DFT results

[DFT-HSE06] Pr4SiBr6 (Pbam) (remark: 4f levels left out): theoretical electronic band gap = 0.0 eV
[DFT-HSE06] C11H11ClN4O2 (Cc): theoretical electronic band gap = 4.1 eV
[DFT-HSE06] AsBaSe3 (Pna21): theoretical electronic band gap = 0.0 eV
[DFT-HSE06] Cl4CsO2Re (P21/c): theoretical electronic band gap = 2.7 eV
[DFT-HSE06] BiK3Tb2Te6 (C2/m) (remark: 4f levels left out): theoretical electronic band gap = 2.6 eV
[DFT-HSE06] Na4IrSbO6 (C2): theoretical electronic band gap = 2.9 eV
[DFT-HSE06] MoO5Te (P21/c): theoretical electronic band gap = 3.9 eV
[DFT-HSE06] FMn3O5 (C2/m): theoretical electronic band gap = 0.0 eV
[r²SCAN+U+rVV10] CrI5Rb2 (Cm): theoretical electronic band gap = 0.8 eV
[DFT-r2SCAN] hexagonal WSi2 (P6222): theoretical electronic band gap = 0.1 eV [lab value: WSi2 (hexagonal, P6222): band gap = 0.4 eV (film, from temperature dependence of resistivity, resistivity versus temperature)]
[DFT-HSE06] meridianiite-type MgCrO4·11H2O: theoretical electronic band gap = 4.7 eV
[DFT-r2SCAN] ordered Hf0.5Zr0.5CuGe2 (P4mm): theoretical electronic band gap = 0.0 eV
[DFT-r2SCAN] Mg2Zr (C2/m): theoretical electronic band gap = 0.0 eV
[DFT-r2SCAN] MgNY3 (Cmmm): theoretical electronic band gap = 0.0 eV
[DFT-HSE06] CaMgTi2O6 (R3): theoretical electronic band gap = 5.3 eV
[DFT-r2SCAN] MnPd6Sb (P4/mmm): theoretical electronic band gap = 0.0 eV
[DFT-HSE06] AlLi4Sc3Se8 (R-3m): theoretical electronic band gap = 1.6 eV
[DFT-HSE06] FrMnO8Se2 (C2/m): theoretical electronic band gap = 2.8 eV
[DFT-HSE06] strontium yttrium niobate (C2/m): theoretical electronic band gap = 4.8 eV [lab value: Sr2YNbO6 (P21/c): band gap = 3.9 eV (powder, diffuse reflectance)]
[DFT-HSE06] AgBiSe4Sn2 (P2/m): theoretical electronic band gap = 0.0 eV
[DFT-HSE06] Br6SmSnTl (P312) (remark: 4f levels left out): theoretical electronic band gap = 3.9 eV
[DFT-HSE06] C7H24NNaO5S2 (P-1): theoretical electronic band gap = 3.8 eV
[DFT-HSE06] EuKNaNbO5 (P4/nmm): theoretical electronic band gap = 3.5 eV
[DFT-HSE06] Cl8Na6Sn (Fm-3m): theoretical electronic band gap = 4.3 eV
[DFT-HSE06] Ba2F2HgTe2 (P-4m2): theoretical electronic band gap = 1.9 eV
[r²SCAN+rVV10] trichloroethane (P21/c): theoretical electronic band gap = 5.5 eV
[DFT-HSE06] ordered Cs0.5Rb0.5GaH4 (R-3m): theoretical electronic band gap = 5.7 eV
[DFT-r2SCAN] Lu2NiSn6 (Cmmm): theoretical electronic band gap = 0.0 eV
[DFT-r2SCAN] C9Zr10 (C2/c): theoretical electronic band gap = 0.0 eV
[r²SCAN+rVV10] LiPuSe4Zr (Imma): theoretical electronic band gap = 0.0 eV
[DFT-HSE06] Ga4O9Sb2 (Pbam): theoretical electronic band gap = 4.0 eV
[DFT-r2SCAN] AmCaMgNbO6 (Pc): theoretical electronic band gap = 0.5 eV